DFT results

With hybrid DFT (HSE06), we obtain for a molybdenum substitutional on arsenic (Mo$_{As}$) in Cu$_{3}$As$_{2}$O$_{8}$ (P-1, No. 2) (substituted fraction x = 1/4) (remark: not the ground state; doubtful) a computed widest DOS gap near the Fermi level E$_{F}$ of 1.323 eV.
Calculations on a bismuth substitutional on germanium (Bi$_{Ge}$) (site 3 of 3) in Ge$_{3}$Si$_{13}$ (Pmm2, No. 25) (16.7% Bi substitution) with hybrid DFT (HSE06) yield a computed widest DOS gap near the Fermi level E$_{F}$ of 0.639 eV and a computed electronic gap between occupied and empty levels of 0.000 eV.
With DFT (PBEsol), we obtain for a magnesium substitutional on copper (Mg$_{Cu}$) in KCuH$_{2}$ (C2/m, No. 12) (substituted fraction x = 1/8) a computed widest DOS gap near the Fermi level E$_{F}$ of 0.875 eV and a computed electronic gap between occupied and empty levels of 0.000 eV.
Calculations on a neutral manganese vacancy (V$_{Mn}$) (4-fold site) in BaSr$_{2}$Mn$_{2}$Si$_{4}$O$_{14}$ (C2, No. 5) (46-site supercell) with mBEEF yield a computed widest DOS gap near the Fermi level E$_{F}$ of 1.020 eV and a computed electronic gap between occupied and empty levels of 1.020 eV.
Calculations on a hydrogen substitutional on oxygen (H$_{O}$) (3-fold site) in LuSeO$_{3}$F (P2$_{1}$/m, No. 11) (substituted fraction x = 1/12) with hybrid DFT (HSE06) yield a computed widest DOS gap near the Fermi level E$_{F}$ of 2.117 eV, a computed electronic gap between occupied and empty levels of 2.117 eV and a total spin moment per cell of 1 Bohr magnetons.
With TASK, we obtain for a selenium substitutional on arsenic (Se$_{As}$) in InGa$_{5}$P$_{4}$As$_{2}$ (C222, No. 21) (substituted fraction x = 1/4) a computed widest DOS gap near the Fermi level E$_{F}$ of 1.873 eV and a computed electronic gap between occupied and empty levels of 0.000 eV.
Calculations on Ga$_{18}$TeSe$_{11}$S$_{6}$ (P31m, No. 157) with evGW0@PBEsol yield a computed widest DOS gap near the Fermi level E$_{F}$ of 1.973 eV and a computed electronic gap between occupied and empty levels of 1.973 eV.
With DFT (r2SCAN), we obtain for Ge substituting for C (4-fold site) in CaC2-III (C2/m) (1 in 48) a computed widest DOS gap near the Fermi level E$_{F}$ of 1.383 eV and a computed electronic gap between occupied and empty levels of 1.383 eV.
Calculations on monazite-type CaSeO4 (P21/c) with hybrid DFT (HSE06) yield a computed widest DOS gap near the Fermi level E$_{F}$ of 5.948 eV and a computed electronic gap between occupied and empty levels of 5.948 eV.
Calculations on Sn$_{3}$GeO$_{5}$ (P2$_{1}$, No. 4) with HISS yield a computed widest DOS gap near the Fermi level E$_{F}$ of 2.688 eV and a computed electronic gap between occupied and empty levels of 2.688 eV.
With DFT (PBEsol), we obtain for a neutral interstitial hydrogen atom (H$_{i}$) in Cd$_{8}$S$_{3}$Se$_{3}$Te$_{2}$ (Pm, No. 6) (32-site supercell) a computed widest DOS gap near the Fermi level E$_{F}$ of 0.408 eV and a computed electronic gap between occupied and empty levels of 0.000 eV.
When Cu3PSe4 (Pmn21) is measured, the band gap is 1.35 eV (optical band gap). With BLYP, we obtain for enargite-type Cu$_{3}$PSe$_{4}$ (remark: doubtful) a computed widest DOS gap near the Fermi level E$_{F}$ of 0.402 eV.
Experimentally, Ba2BiTaO6 (R-3) has a band gap of 3.2 eV (film, 40 nm, optical absorption). With hybrid DFT (HSE06), we obtain for Ba$_{2}$BiTaO$_{6}$ (R-3, No. 148) a computed widest DOS gap near the Fermi level E$_{F}$ of 3.616 eV and a computed electronic gap between occupied and empty levels of 3.616 eV.
When undoped LiYF4 (I41/a) is measured, the optical gap is 10.5 eV (host band transition energy). Calculations on a neutral Y-on-Li antisite in LiYF4 (I41/a) (24-atom cell) with hybrid DFT (HSE06) yield a computed widest DOS gap near the Fermi level E$_{F}$ of 7.027 eV and a computed electronic gap between occupied and empty levels of 2.239 eV.
With DFT (PBEsol), we obtain for a manganese substitutional on silicon (Mn$_{Si}$) (6-fold site) in benitoite-type BaSi$_{4}$O$_{9}$ (substituted fraction x = 1/8) a computed widest DOS gap near the Fermi level E$_{F}$ of 2.275 eV and a computed electronic gap between occupied and empty levels of 2.275 eV.
With hybrid DFT (HSE06), we obtain for In$_{3}$Ga$_{4}$P$_{4}$As$_{3}$ (R3m, No. 160) a computed widest DOS gap near the Fermi level E$_{F}$ of 0.923 eV and a computed electronic gap between occupied and empty levels of 0.923 eV.
Calculations on a gallium substitutional on boron (Ga$_{B}$) (site 2 of 2) in β-CaB$_{4}$O$_{7}$ (substituted fraction x = 1/16) with DFT (PBEsol) (remark: doubtful: the cell isn't fully relaxed) yield a computed widest DOS gap near the Fermi level E$_{F}$ of 5.959 eV and a computed electronic gap between occupied and empty levels of 5.959 eV.
With DD-RSH-CAM, we obtain for TiSi$_{4}$C$_{5}$ (I-4, No. 82) a computed widest DOS gap near the Fermi level E$_{F}$ of 2.812 eV and a computed electronic gap between occupied and empty levels of 2.812 eV.
With hybrid DFT (HSE06), we obtain for a scandium substitutional on barium (Sc$_{Ba}$) (12-fold site) in Ba$_{3}$SrNb$_{2}$O$_{9}$ (P-3m1, No. 164) (substituted fraction x = 1/9) a computed widest DOS gap near the Fermi level E$_{F}$ of 4.001 eV and a computed electronic gap between occupied and empty levels of 0.000 eV.
In the lab, MnPS3 (C2/m) shows a band gap of 2.94 eV (layered MPS3 structure, 5 K, optical). Calculations on MnPS$_{3}$ (C2/m, No. 12) with r²SCAN+rVV10 yield a computed widest DOS gap near the Fermi level E$_{F}$ of 1.894 eV and a computed electronic gap between occupied and empty levels of 1.894 eV.
With hybrid DFT (HSE06), we obtain for a neutral phosphorus antisite on the arsenic site (P$_{As}$) (site 2 of 5) in Ga$_{6}$Al$_{2}$P$_{3}$As$_{5}$ (Pm, No. 6) (32-site supercell) a computed widest DOS gap near the Fermi level E$_{F}$ of 1.938 eV and a computed electronic gap between occupied and empty levels of 1.938 eV.
Calculations on a neutral indium antisite on the lutetium site (In$_{Lu}$) in Ba$_{2}$LuInSe$_{5}$ (P2$_{1}$, No. 4) (36-site supercell) with hybrid DFT (HSE06) yield a computed widest DOS gap near the Fermi level E$_{F}$ of 2.036 eV and a computed electronic gap between occupied and empty levels of 2.036 eV.
Calculations on ScCu$_{4}$Ga$_{3}$O$_{8}$ (P2/m, No. 10) with AM05 yield a computed widest DOS gap near the Fermi level E$_{F}$ of 1.131 eV and a computed electronic gap between occupied and empty levels of 1.131 eV.
With r²SCAN+rVV10, we obtain for a copper substitutional on manganese (Cu$_{Mn}$) in FrMnF$_{3}$ (Pm-3m, No. 221) (substituted fraction x = 1/6) (remark: doubtful) a computed widest DOS gap near the Fermi level E$_{F}$ of 1.661 eV.
Measurements on undoped PbS (Fm-3m) find a band gap of 0.4 eV (bulk). Calculations on a selenium substitutional on sulfur (Se$_{S}$) in rock-salt PbS (6.25% Se substitution) with hybrid DFT (HSE06) yield a computed widest DOS gap near the Fermi level E$_{F}$ of 0.858 eV and a computed electronic gap between occupied and empty levels of 0.858 eV.
With r²SCAN+rVV10, we obtain for a gallium substitutional on boron (Ga$_{B}$) (next to 2 P and 2 Sb) in B$_{4}$P$_{2}$AsSb (Pmm2, No. 25) (substituted fraction x = 1/16) a computed widest DOS gap near the Fermi level E$_{F}$ of 0.414 eV and a computed electronic gap between occupied and empty levels of 0.414 eV.
With r²SCANh, we obtain for Rb$_{2}$CN$_{2}$ (C2/m, No. 12) a computed widest DOS gap near the Fermi level E$_{F}$ of 4.037 eV and a computed electronic gap between occupied and empty levels of 4.037 eV.
Experimentally, LaVO4 (monoclinic monazite, P21/c) has a band gap of 3.5 eV (powder). With DD-r²SCANH, we obtain for tetragonal LaVO4 (I41/amd) a computed widest DOS gap near the Fermi level E$_{F}$ of 5.676 eV and a computed electronic gap between occupied and empty levels of 5.676 eV.
Calculations on BaAg2SiSTe3 (P1) with mBEEF yield a computed widest DOS gap near the Fermi level E$_{F}$ of 1.142 eV and a computed electronic gap between occupied and empty levels of 1.142 eV.
Calculations on a neutral In vacancy defect (5-fold site) in a sheet of In2SSeTe (simulation box of 35 atoms) with hybrid DFT (HSE06) yield a computed widest DOS gap near the Fermi level E$_{F}$ of 0.868 eV and a computed electronic gap between occupied and empty levels of 0.000 eV.
Experimentally, InP (P63mc) has a band gap of 1.42 eV (nanostructure, 300 K, photoluminescence). With hybrid DFT (HSE06), we obtain for a sodium substitutional on indium (Na$_{In}$) in wurtzite InP (P6$_{3}$mc, No. 186) (substituted fraction x = 1/18) (remark: doubtful: the k-mesh, or the interpolation on it, may be too coarse) a computed widest DOS gap near the Fermi level E$_{F}$ of 0.990 eV, a total spin moment per cell of 2 Bohr magnetons and a largest local magnetic moment (spin contribution) of 0.180 Bohr magnetons.
Calculations on a hydrogen substitutional on oxygen (H$_{O}$) (site 1 of 2) in CdBi$_{2}$PbO$_{6}$ (R3, No. 146) (substituted fraction x = 1/24) with hybrid DFT (HSE06) (remark: doubtful: the cells may differ in a second way, such as a distortion that only some of them made, so their differences needn't come from the stated change) yield a computed widest DOS gap near the Fermi level E$_{F}$ of 1.010 eV and a computed electronic gap between occupied and empty levels of 1.010 eV.